{"formula": "BiCu3O6", "sg": "Cmmm", "xc": "r2SCAN", "bulk modulus [GPa]": 164}
{"formula": "AgBiSr", "sg": "P63/mmc", "xc": "r2SCAN", "bulk modulus [GPa]": 41}
{"formula": "anti-K2NiF4-type Bi2Ca4O", "xc": "r2SCAN+rVV10", "bulk modulus [GPa]": 51}
{"formula": "EuIrZn2", "sg": "Cmcm", "xc": "r2SCAN", "bulk modulus [GPa]": 53}
{"formula": "AlB", "sg": "R3m", "xc": "r2SCAN", "bulk modulus [GPa]": 138}
{"formula": "PtTiO3", "sg": "P-1", "xc": "r2SCAN+U", "bulk modulus [GPa]": 161}
{"formula": "B4ScTi", "sg": "P6/mmm", "xc": "r2SCAN", "bulk modulus [GPa]": 225}
{"formula": "Dy2GeO5", "sg": "C2/c", "xc": "r2SCAN+rVV10", "bulk modulus [GPa]": 86}
{"formula": "ScGaO3", "sg": "C2/m", "xc": "r2SCAN", "bulk modulus [GPa]": 161}
{"formula": "SrBiO2I", "sg": "Cmcm", "xc": "r2SCAN+rVV10", "bulk modulus [GPa]": 45}
{"formula": "Cs5Ga3Se7", "sg": "C2/m", "xc": "r2SCAN+rVV10", "bulk modulus [GPa]": 18}
{"formula": "LuNb2B4", "sg": "Immm", "xc": "r2SCAN", "bulk modulus [GPa]": 235}
{"formula": "In3Se2Te2", "sg": "C2/m", "xc": "r2SCAN+rVV10", "bulk modulus [GPa]": 46}
{"formula": "Ca4Se3", "sg": "R-3m", "xc": "r2SCAN", "bulk modulus [GPa]": 40}
{"formula": "PdScSi", "sg": "Pnma", "xc": "r2SCAN", "bulk modulus [GPa]": 135}
{"formula": "AlAs8In7", "sg": "F-43m", "xc": "r2SCAN+rVV10", "bulk modulus [GPa]": 62}
{"formula": "Bi3InSe6", "sg": "P21/m", "xc": "r2SCAN+rVV10", "bulk modulus [GPa]": 30}
{"formula": "Ge3Si3V10", "sg": "Fmm2", "xc": "PBEsol", "bulk modulus [GPa]": 199}
{"formula": "HgSnS3", "sg": "C2221", "xc": "r2SCAN", "bulk modulus [GPa]": 25}
{"formula": "B2Mg", "sg": "I41/amd", "xc": "r2SCAN+rVV10", "bulk modulus [GPa]": 161, "measured": "B2Mg (hexagonal B2Mg (AlB2 type), P6/mmm): bulk modulus 155 GPa (powder, 300 K, synchrotron x-ray diffraction in diamond anvil cell)"}
{"formula": "Ge3Te4", "sg": "R-3m", "xc": "r2SCAN+rVV10", "bulk modulus [GPa]": 38}
{"formula": "AuPt", "sg": "R-3m", "xc": "r2SCAN+rVV10", "bulk modulus [GPa]": 224}
{"formula": "ZrTa2N", "sg": "I4/mmm", "xc": "r2SCAN", "bulk modulus [GPa]": 222}
{"formula": "Ho3O6Sc", "sg": "R-3", "xc": "r2SCAN", "bulk modulus [GPa]": 164}
{"formula": "Al4O8Si", "sg": "C2/m", "xc": "r2SCAN+rVV10", "bulk modulus [GPa]": 205, "measured": "Al4O8Si (mullite, Pbam): bulk modulus 167.5 GPa (single crystal, 298 K, derived from single-crystal elastic constants, resonant ultrasound spectroscopy)"}
{"formula": "barite (BaO4S)", "xc": "r2SCAN", "bulk modulus [GPa]": 59, "measured": "bulk modulus 58.9 GPa (barite, isotropic polycrystalline average)"}
{"formula": "GeSi7Ti8", "sg": "P-1", "xc": "r2SCAN", "bulk modulus [GPa]": 152}
{"formula": "YNi5B2", "sg": "Immm", "xc": "r2SCAN", "bulk modulus [GPa]": 196}
{"formula": "OSc3V", "sg": "P4/mmm", "xc": "r2SCAN", "bulk modulus [GPa]": 97}
{"formula": "B2Fe", "sg": "Pnma", "xc": "r2SCAN", "bulk modulus [GPa]": 327}
{"formula": "PdSc", "sg": "Fm-3m", "xc": "r2SCAN", "bulk modulus [GPa]": 96}
{"formula": "In4Mg5Pd2", "sg": "Pbam", "xc": "r2SCAN", "bulk modulus [GPa]": 62}